Computed values

Task: estimate the r²SCAN+rVV10 result for Cs2Ba3Cu2Sb2S10 in C2/m.
Answer: V/N 26.3 Å^3/atom

Q: What does r²SCAN+U give for CaNi(TeO3)2 in C2/c?
A: The V/N is 16.2 Å^3/atom.

Q: What does DFT-r2SCAN give for B2O3 in Fdd2?
A: The V/N is 10.7 Å^3/atom.
In the lab, B2O3 (P3121) shows a volume of 9.05 Å³/atom (diffraction).

Q: What does r²SCAN+U give for KNiAsO4 in R-3?
A: The V/N is 14.7 Å^3/atom.

Q: What does r²SCAN+D4 give for ullmannite-type BiIrTe?
A: The V/N is 23.4 Å^3/atom.

Q: What does DFT-PBE give for KMgAs in P4/nmm?
A: The V/N is 27.4 Å^3/atom.

Task: estimate the r²SCAN+U result for CoNbCl6 in C2.
Answer: V/N 25.6 Å^3/atom

Q: What does DFT-PBE give for α-sodium vanadium trioxide in C2/c?
A: The V/N is 14.9 Å^3/atom.
Experimentally, NaVO3 (Cc) has a volume of 13.74 Å³/atom (diffraction).

Q: What does r²SCAN+rVV10 give for Cs3CuCl5 in C2/c?
A: The V/N is 30.3 Å^3/atom.

Task: estimate the DFT-PBE result for MgAl2Se4 in I-4.
Answer: V/N 26.2 Å^3/atom

Task: estimate the r²SCAN+U result for Y2MnFeO6 in P21/m.
Answer: V/N 11.3 Å^3/atom

Q: What does DFT-r2SCAN give for La₂ZrTiO₆ in P2₁/c?
A: The V/N is 13.5 Å^3/atom.